Calculated properties

HSE06@PBE predicts that α-gallium(III) oxide has a calculated minimum direct band gap of 4.615 eV. When it is measured, the smallest direct gap is 5.32 eV (corundum).
DFT-PBEsol predicts that trigonal Al2SrSi2 (space group P-3m1, no. 164) has an electronic density of states near the Fermi level (within about 0.2 eV) of 0.151 states/eV per atom.
PET-MAD-S 1.6 (machine-learned potential) predicts that monoclinic MoWGeSi3 (space group Cm, no. 8) has a G_VRH of 163.8 GPa, a Young's modulus (Voigt–Reuss–Hill average) of 380.4 GPa and a ν_VRH of 0.161.
DFT-HSE06 gives a (110)-oriented surface of orthorhombic NbBiTe4 (space group Imma, no. 74) (11.4 Å thick layer) a work function φ of 5.11 eV.
DFT-PBEsol gives orthorhombic zirconium ruthenium phosphide (ZrRuP) (space group Pnma, no. 62) a length of lattice vector a of 6.402 Å, a lattice parameter b of 3.852 Å and a c of 7.283 Å. As measured, it has a = 6.401, b = 3.868, c = 7.32 Å (on the paper's own axes).
DFT-PBE gives rhombohedral Al2CS (space group R3m, no. 160) a G_VRH of 58.26 GPa, a Young's modulus (Voigt–Reuss–Hill average) of 143.1 GPa, an elastic constant C11 of 218.3 GPa and an elastic constant C12 of 60.77 GPa.
DFT-PBE predicts that I substituting for Se in NaCl-type lanthanum monoselenide (1 in every 16 substituted) has a substitution energy of 2.05 eV.
DFT-PBE predicts that the (101) surface of θ-Al2Cu (space group I4/mcm) (7.6 Å film) has a nearest-neighbor distance averaged over all atoms of 2.517 Å, a separation of the film's two opposite outermost atomic planes of 6.284 Å and a separation of the closest pair of atoms of 2.453 Å.
DFT-r2SCAN predicts that a sheet of TiPtSe2Te2 (space group Cm) (3 layers) (remark: doubtful) has an E_vac − E_VBM of 4.79 eV.
DFT-PBEsol predicts that a (110)-oriented surface of rock salt lead telluride (space group Fm-3m, no. 225) (11.4 Å thick layer) has a nearest-neighbor distance averaged over all atoms of 3.119 Å, a separation of the film's two opposite outermost atomic planes of 9.068 Å and a separation of the closest pair of atoms of 3.067 Å.
DFT-PBEsol predicts that monoclinic ZnHgMg2Se4 (space group Cm, no. 8) (remark: without LO-TO splitting) has a maximum zone-center phonon frequency (no LO-TO splitting) of 293 cm^-1.
MACE-MPA-0+D3(BJ) (machine-learned potential) gives a freestanding sheet of 3R-tungsten disulfide (space group R3m, no. 160) (3 layers thick) an energy of cleavage of 0.49 J/m2.